DFT results

compound & space group & system & functional & remark & result & lab value \\
\hline
ordered Ge$_{0.5}$Sn$_{2.5}$N$_4$ & Pm, monoclinic & +1.5% shear strain between [001] and [010] & PBE & doubtful: the cell may not be fully relaxed & energy relative to the unstrained structure 0.370 meV per atom; shear stress 0.465 GPa & - \\
HfWTi$_3$C$_5$ & R3m, rhombohedral & -0.5% biaxial strain in the (0001) plane & PBEsol & - & electronic density of states near the Fermi level (within about 0.2 eV) 0.226 states/eV per atom; energy relative to the unstrained structure 0.972 meV per atom; average of the two in-plane principal stresses (tension taken as positive) -3.035 GPa & - \\
Pd$_2$Ag$_3$ & P4/mmm, tetragonal & - & PET-OMat-S (machine-learned potential) & - & atomic volume 16.8 Å^3/atom & - \\
MgCo$_6$Ge$_6$ & P6/mmm, hexagonal & +0.5% biaxial strain in the (10-10) plane & LDA & - & theoretical bandgap 0.00 eV & - \\
Lu3InN & Pm-3m & on the lattice of Pr3InN & PBEsol & - & ⟨d$_{NN}$⟩ 2.627 Å; average Lu-site bond length (2 nearest neighbors) 2.426 Å & - \\
Pb$_2$HfZrO$_6$ & I4mm, tetragonal & -2% biaxial strain in the (110) plane & r2SCAN & - & m$_h$* (harmonic average over directions) 0.548 m_0; energy relative to the unstrained structure 11.71 meV per atom; average of the two in-plane principal stresses (tension taken as positive) -6.621 GPa & - \\
MgCdZn$_2$O$_4$ & P3m1, trigonal & +0.75% biaxial strain in the (0001) plane & PBE & - & energy relative to the unstrained structure 0.685 meV per atom; average of the two in-plane principal stresses (tension taken as positive) 1.229 GPa & - \\
fluorite-type ScH2 & Fm-3m & +3% biaxial strain in the (001) plane, other dimensions held & r2SCAN & without LO-TO splitting & highest optical phonon frequency at Γ 1175 cm^-1 & - \\
B1 cadmium sulfide & - & - & PBE+D3(BJ) & - & E − E$_{WZ}$ 54.31 meV per atom & - \\
SrCaS2 & R-3m & - & LDA & - & low-frequency dielectric constant 11.4 & - \\
Ca$_2$TiTaO$_6$ & P4/mmm, tetragonal & - & PBE & - & E$_f$ -3.03 eV atom⁻¹ & - \\
hafnium disulfide (HfS$_2$) & P-3m1, trigonal & on the lattice of HfSe2 & PBE+D3(BJ) & - & frequency of the lowest Γ-point optical mode (negative values denote imaginary frequencies) 142.8 cm^-1 & - \\
B2 CoFe & Pm-3m & - & EAM (force field) & - & atomic volume 11.4 Å^3/atom & volume = 11.66 Å³/atom (diffraction) \\
ordered Mg$_{0.5}$Zn$_{0.5}$O & P3m1, trigonal & -2.25% uniaxial strain along [11-20], other dimensions held & PET-OMAD-S (machine-learned potential) & - & energy relative to the unstrained structure 3.698 meV per atom; σ (uniaxial, tension positive) -4.509 GPa & - \\
HfZr$_2$N$_3$ & C2/m, monoclinic & -3% uniaxial strain along [001] & r2SCAN & - & atomic volume 11.7 Å^3/atom & - \\
Au$_4$Zn & R-3m, rhombohedral & +2.4% biaxial strain in the (0001) plane & PBE & - & atomic volume 17.6 Å^3/atom & - \\